DFT results

Formula & Symmetry & System & Theory & Remark & Computed band gap [eV] & measured \\
\hline
triclinic Al$_{2}$TiTe$_{5}$ & P$\bar{1}$ & - & r2SCAN+rVV10 & - & 0.00 & - \\
tetragonal CaFeIn & I4/mmm & - & DFT (r2SCAN) & - & 0.00 & - \\
tetragonal Li$_{4}$Mn$_{8}$Fe$_{3}$AlO$_{16}$ & P$\bar{4}$m2 & - & hybrid DFT (HSE06) & - & 2.57 & - \\
orthorhombic Ag$_{2}$InSbO$_{6}$ & Cccm & - & r2SCAN+rVV10 & - & 0.00 & - \\
SrAgNbO4 & Cccm & - & hybrid DFT (HSE06) & - & 2.47 & - \\
triclinic La$_{10}$ThCoNiSb$_{11}$ & P1 & - & DFT (r2SCAN) & - & 0.00 & - \\
monoclinic CsAgI$_{2}$ & C2/c & - & DFT (r2SCAN) & - & 3.02 & - \\
rhombohedral SrZrO$_{3}$ & R$\bar{3}$ & - & DD-r2SCANH with spin-orbit coupling & - & 7.52 & - \\
orthorhombic Mg$_{2}$SiO$_{4}$ & Imma & - & DFT (r2SCAN) & - & 4.86 & Mg2SiO4 (forsterite, Pnma): band gap 7.8 eV \\
Ba3SrHf2Re2O12 & Pn-3m & - & hybrid DFT (HSE06) & - & 1.63 & - \\
tetragonal AlTaO$_{4}$ & I4$_{1}$md & - & hybrid DFT (HSE06) & - & 4.31 & - \\
monoclinic MgNi$_{4}$CrO$_{7}$ & C2/m & - & hybrid DFT (HSE06) & - & 1.93 & - \\
Cu2ZnFe2Al2Te8 & Cmm2 & - & r2SCAN+rVV10 & - & 0.48 & - \\
Pt3Ge5 & P4/mmm & - & DFT (r2SCAN) & - & 0.00 & - \\
orthorhombic CsCr$_{2}$F$_{6}$ & Imma & - & hybrid DFT (HSE06) & - & 0.34 & - \\
hexagonal In$_{3}$N & P6$_{3}$/m & - & DFT (r2SCAN) & - & 0.00 & - \\
BaTaO2N & Pmc21 & - & hybrid DFT (HSE06) & - & 2.35 & BaTaO2N (cubic perovskite, Pm-3m): band gap 1.8 eV (powder, diffuse reflectance) \\
tetragonal Ca$_{2}$C & P4$_{2}$/mnm & - & hybrid DFT (HSE06) & - & 0.00 & - \\
Rb2TlInO4 & I-4 & - & DFT (r2SCAN) & - & 1.46 & - \\
triclinic NbGa$_{3}$B$_{2}$ & P$\bar{1}$ & spin-unpolarized & DFT (r2SCAN) & - & 0.00 & - \\
monoclinic Tb$_{2}$Mn$_{2}$O$_{5}$ & Cm & - & hybrid DFT (HSE06) & 4f levels left out & 2.92 & - \\
cubic Ti$_{2}$Co$_{3}$RuIn$_{2}$ & Pn$\bar{3}$m & - & DFT (r2SCAN) & - & 0.00 & - \\
WMoN4 & Pmmn & - & DFT (r2SCAN) & - & 1.34 & - \\
U2TiC2 & Cmcm & - & DFT (r2SCAN) & - & 0.00 & - \\